According to DFT-PBE, ZnTe (ε_[001] = -1.6%, uniaxial) has a V/N of 29.4 Å3/atom. When unstrained ZnTe (F-43m) is measured, the volume is 28.22 Å³/atom (diffraction).
According to DFT-PBEsol, CoAgCuAl (space group I-4m2) (under biaxial strain of -1% in the (001) plane) has a magnetic moment per atom of 0.00 μB per atom.
At the PET-OMat-S (machine-learned potential) level, Ge2V2Te5 (space group P-3m1) (ordered, space group P-3m1, 0% unlike pairs) (remark: doubtful: it includes the strain energy of another functional's geometry) shows an E_rel (reference: P-3m1 ordering, 29% unlike pairs) of 32.94 meV/atom.
At the PET-OMAD-S (machine-learned potential) level, In4GaSb5 (space group R3m) shows a lowest zone-centre optic mode frequency (negative when imaginary) of 25.41 cm-1.
According to PBE+U, Cr2V4O11 (space group C2/m) has a magnetic moment per atom of 0.59 μB per atom.
At the DFT (LDA) level, hexagonal MoP (under an applied pressure of 10 GPa) shows a density of states within about 0.2 eV of the Fermi energy of 0.345 states/eV per atom and a mean Fermi speed of 6.857 10⁵ m/s.
According to SevenNet-l3i5 (machine-learned potential), Pb3ZrTi2O9 (space group Pmm2) has a V/N of 14.5 Å3/atom.
According to DFT-r2SCAN, CrFePtPd (space group Pmm2) ([001], [010] shear strain component = +3.38%) has a magnetic moment per atom of 0.00 μB per atom.
At the DFT-PBEsol level, Ti2PtNiSi4 (space group Pm) (under biaxial strain of -0.5% in the (001) plane) shows a density of states within about 0.2 eV of the Fermi energy of 0.320 states/eV per atom.
According to DFT-PBEsol, CoCu2 (space group Fm-3m) has a density of states within about 0.2 eV of the Fermi energy of 1.751 states/eV per atom, a mean Fermi speed of 1.536 10⁵ m/s, a near-E_F spin polarization of -77.77 %, a maximum spin magnetic moment on a single atom of 1.461 Bohr magnetons and a product of resistivity and electron mean free path, averaged over directions of 6.702 10⁻¹⁶ Ω m².
According to DFT (LDA), ordered GeS0.5Se0.5 (space group P4/nmm) has a V/N of 19.8 Å3/atom.
According to DFT-r2SCAN, ScLaBiFeO6 (space group R3) (-0.75% uniaxial strain along [0001]) (remark: not the ground state) has a magnetic moment per atom of 0.50 μB per atom.